Computed values

V5RhIn2 in P-4m2, no. 115 (+4.5% shear, axes [100] and [001]) was studied in PBEsol, where its average DOS within approximately ±0.2 eV of the Fermi level equals 0.762 states/eV per atom, its energy difference ΔE with respect to the unstrained lattice equals 3.685 meV/atom and its shear stress σs equals 1.948 GPa.
Within LAK, Pd3Cu3Au2 in Cmmm, no. 65 (biaxially strained by +2% in the (001) plane, cell otherwise fixed) is found to have an average DOS within approximately ±0.2 eV of the Fermi level of 0.371 states/eV per atom.
Within PBEsol, Ca3Mg in Cmcm (+1.5% uniaxial strain along [001], other dimensions held) is found to have an average DOS within approximately ±0.2 eV of the Fermi level of 1.290 states/eV per atom.
LiCu3 in Pm-3m, no. 221 (fixed AuCu3 cell) was studied in rev-vdW-DF2, where its average DOS within approximately ±0.2 eV of the Fermi level equals 0.334 states/eV per atom, its polycrystalline shear modulus in the Voigt-Reuss-Hill approximation equals 25.84 GPa, its E_VRH equals 66.84 GPa, its single-crystal elastic constant C11 equals 72.17 GPa, its single-crystal elastic constant C12 equals 44.79 GPa and its single-crystal elastic constant C44 equals 39.48 GPa.
Fe3Sn in Pm-3n, no. 223 was studied in PBEsol, where its average DOS within approximately ±0.2 eV of the Fermi level equals 0.751 states/eV per atom, its degree of spin polarisation around EF equals -27.49 % and its largest local spin magnetic moment μ_spin equals 2.418 μ_B. As measured, Fe3Sn (P63/mmc) has an ordered moment of 2.27 μB (single crystal, for Fe, 2 K, SQUID saturation magnetisation per Fe).
NiIn4Ag in P4/mmm, no. 123 (under biaxial strain of +1% in the (001) plane) was studied in LDA, where its average DOS within approximately ±0.2 eV of the Fermi level equals 0.416 states/eV per atom.
FeCoPt5 in R3m (+1.5% uniaxial strain along [0001], other dimensions held) was studied in r2SCAN, where its average DOS within approximately ±0.2 eV of the Fermi level equals 0.814 states/eV per atom, its degree of spin polarisation around EF equals -31.00 % and its largest local spin magnetic moment μ_spin equals 3.225 μ_B.
Within PBEsol+SOC, rutile VO2 in P42/mnm, no. 136 (-0.75% [110] uniaxial strain) is found to have an average DOS within approximately ±0.2 eV of the Fermi level of 0.510 states/eV per atom, a largest local spin magnetic moment μ_spin of 1.037 μ_B and a magnitude of the largest atomic orbital magnetic moment of 0.024 μ_B.
Within WC, Ti4HfSiN2 in P-6m2, no. 187 is found to have an average DOS within approximately ±0.2 eV of the Fermi level of 0.662 states/eV per atom.
HfIr7 in Fm-3m was studied in PBEsol, where its average DOS within approximately ±0.2 eV of the Fermi level equals 0.734 states/eV per atom, its polycrystalline shear modulus in the Voigt-Reuss-Hill approximation equals 202.8 GPa, its E_VRH equals 508.8 GPa, its single-crystal elastic constant C11 equals 549.5 GPa, its single-crystal elastic constant C12 equals 242.7 GPa and its single-crystal elastic constant C44 equals 244.6 GPa.
Within OFR2, Cu2VSeO3 in Cm, no. 8 is found to have an average DOS within approximately ±0.2 eV of the Fermi level of 0.293 states/eV per atom, a degree of spin polarisation around EF of -47.04 % and a largest local spin magnetic moment μ_spin of 0.271 μ_B.
Within WC, Sr2Rh2Pt in Immm, no. 71 is found to have an average DOS within approximately ±0.2 eV of the Fermi level of 0.774 states/eV per atom.